Computed values

We ran HSEsol on HfZr2TiO8 [Amm2] and found that its calculated smallest direct gap is 4.455 eV. When magnesite (magnesium carbonate) [#167] is calculated with GGA-PBEsol, the calculated smallest direct gap is 5.579 eV. We ran HSE on Pb₄SnSe₅ [#139] ((001) biaxial strain, ε = -2%) and found that its calculated smallest direct gap is 0.269 eV. We ran HSE on ZrSnS₄ [#10] (uniaxial strain ∥ [001]: +2%) and found that its calculated smallest direct gap is 1.219 eV. Experimentally, Ge0.75Sn0.25S (Pnma) has a smallest direct gap of 1.43 eV (nanostructure, diffuse reflectance). When SnGe₃S₄ [#6] is calculated with rev-vdW-DF2, the calculated smallest direct gap is 1.196 eV. When In2GaAlN4 [Pm] (+3.6% shear strain between [001] and [010]) is calculated with HSE06@PBE, the calculated smallest direct gap is 1.808 eV. When Hf3ZrO8 [P-42m] (+2% biaxial strain in the (001) plane) is calculated with HSE06@PBE, the calculated smallest direct gap is 6.070 eV. We ran vdW-DF-cx on γ-MgH2 [Pbcn] (-1% biaxial strain in the (001) plane) and found that its calculated smallest direct gap is 3.951 eV.